Calculated properties

LDA gives rhombohedral GeBr3 (No. 148) a mean atomic volume of 31 Å³ per atom. r2SCAN+D3(BJ) gives trigonal Hf2ZrSn2Se10 (No. 164) a mean atomic volume of 26 Å³ per atom. HSE06 predicts that Sc3Pd4Zn2 (C2/m) has a mean atomic volume of 17 Å³ per atom. PBEsol predicts that orthorhombic Co2Pt (No. 63) (uniaxial strain ε = -3.6% along [100]) has a mean atomic volume of 12 Å³ per atom. PET-OMAD-S (machine-learned potential) predicts that AuCu2Li (I-4m2) has a mean atomic volume of 13 Å³ per atom. MACE-MPA-0+D3(BJ) (machine-learned potential) predicts that triclinic C2H7N3O2 (No. 2) ((010) plane strained biaxially by +1.2%) has a mean atomic volume of 9 Å³ per atom. As measured, unstrained C2H7N3O2 (P-1) has a volume of 7.98 Å³/atom (293 K, diffraction). r2SCAN predicts that orthorhombic PbBi2S4 (No. 63) has a mean atomic volume of 26 Å³ per atom. Experimentally, PbBi2S4 (Pnma) has a volume of 24.86 Å³/atom (diffraction). MACE-MPA-0 (machine-learned potential) gives rhombohedral MgScAlHfO6 (No. 146) a mean atomic volume of 11 Å³ per atom. HSE06+D3 gives C7H8O2Te (P-1) a mean atomic volume of 11 Å³ per atom. PET-OMat-S (machine-learned potential) predicts that RuNb3 (P21/m) has a mean atomic volume of 17 Å³ per atom. PET-OMAD-S (machine-learned potential) predicts that rhombohedral TiTa2SnC4 (No. 160) has a mean atomic volume of 11 Å³ per atom. PBEsol gives rhombohedral KBiF6 (potassium hexafluorobismuthate(V)) (No. 148) a mean atomic volume of 16 Å³ per atom. As measured, KBiF6 (P-4c2) has a volume of 17.33 Å³/atom (diffraction).